Computed values

Within WC, CaYIr4 in F-43m is found to have an average volume per atom of 17.6 A^3/atom.
In2PBi in I-42d was studied in r2SCAN, where its average volume per atom equals 31.4 A^3/atom.
ZnCd2SeTe2 in P3m1 was studied in PET-OMAD-S (machine-learned potential), where its average volume per atom equals 30.2 A^3/atom.
Within HSE06, V2Pd3 in I4/mmm is found to have an average volume per atom of 14.0 A^3/atom.
Within Stillinger-Weber (force field), Cd4Hg2SSe5 in P3m1 is found to have an average volume per atom of 27.3 A^3/atom.
CdMgSTe in Pmm2 was studied in PBEsol, where its average volume per atom equals 28.3 A^3/atom.
anticotunnite Li2S (-0.5% biaxial strain in the (100) plane) was studied in r2SCAN, where its average volume per atom equals 14.3 A^3/atom. As measured, unstrained Li2S (Fm-3m) has a volume of 15.62 Å³/atom (diffraction).
Rb2SrIn in P4/mmm was studied in PET-OMat-S (machine-learned potential), where its average volume per atom equals 56.4 A^3/atom.
Mg4Cd2Te5Se in P1 was studied in SevenNet-0 (machine-learned potential), where its average volume per atom equals 33.7 A^3/atom.
Within HSE06+D3(BJ), Bi8Te9S3 in Pm is found to have an average volume per atom of 30.6 A^3/atom.
Within r2SCAN, Cd3TiRh4 in P4/mmm is found to have an average volume per atom of 15.8 A^3/atom.
Within MACE-MPA-0 (machine-learned potential), SrCaO2 in I41/amd (-1.5% uniaxial strain along [110]) is found to have an average volume per atom of 15.7 A^3/atom.
Within PBEsol, ScTiIrGa in P4mm is found to have an average volume per atom of 16.2 A^3/atom.
K2MgGeO4 in I-4 was studied in optPBE-vdW, where its average volume per atom equals 15.9 A^3/atom.
KNaCdTe2 in I-4m2 was studied in MS2, where its average volume per atom equals 33.4 A^3/atom.
Zr2TiVN4 in I4/mmm was studied in SevenNet-0 (machine-learned potential) (remark: not the ground state), where its average volume per atom equals 10.9 A^3/atom.
Al5As4Sb in I-4m2 was studied in PBEsol, where its average volume per atom equals 24.0 A^3/atom.
NaRbTe in F-43m was studied in PET-OMAD-S (machine-learned potential), where its average volume per atom equals 41.9 A^3/atom.
Within PET-OMat-S+D3(BJ) (machine-learned potential), NaAg2ScCl6 in R-3 (+1% uniaxial strain along [1-100]) is found to have an average volume per atom of 23.5 A^3/atom.
Within GFN1-xTB (tight binding), Ga2AlP2As in Imm2 (+2% biaxial strain in the (010) plane) is found to have an average volume per atom of 23.0 A^3/atom.
AgHg2GaTe4 in I-42m (+1.2% biaxial strain in the (001) plane) was studied in PBEsol+D3, where its average volume per atom equals 31.2 A^3/atom.
PtNiAl2 in Fm-3m was studied in r²SCAN+rVV10, where its average volume per atom equals 13.1 A^3/atom.
ramsdellite TiO2 in Pnma was studied in optPBE-vdW, where its average volume per atom equals 11.6 A^3/atom. Measurements on it find a volume of 11.43 Å³/atom (diffraction).
Within PBEsol, BaAu3Si in R3m is found to have an average volume per atom of 22.6 A^3/atom.
wurtzite CdTe was studied in HSE06, where its average volume per atom equals 35.4 A^3/atom. Experimentally, CdTe (F-43m) has a volume of 34.01 Å³/atom (diffraction).
Within r²SCAN+rVV10, NbNiCu2 in P4mm is found to have an average volume per atom of 12.7 A^3/atom.
Sb4Se3 in R-3m was studied in LDA, where its average volume per atom equals 26.6 A^3/atom.
Within r2SCAN, Ti2Ge5C7 in R3m (-1.2% biaxial strain in the (0001) plane) is found to have an average volume per atom of 12.1 A^3/atom.
CsBC in P-6m2 was studied in LDA, where its average volume per atom equals 14.0 A^3/atom.
Lu10CuAu in I4/mmm was studied in PBEsol, where its average volume per atom equals 25.1 A^3/atom.
Within LDA, Sr2CoAuO in P4/mmm is found to have an average volume per atom of 19.1 A^3/atom.
InAl3As3P in P3m1 was studied in GFN1-xTB (tight binding), where its average volume per atom equals 22.7 A^3/atom.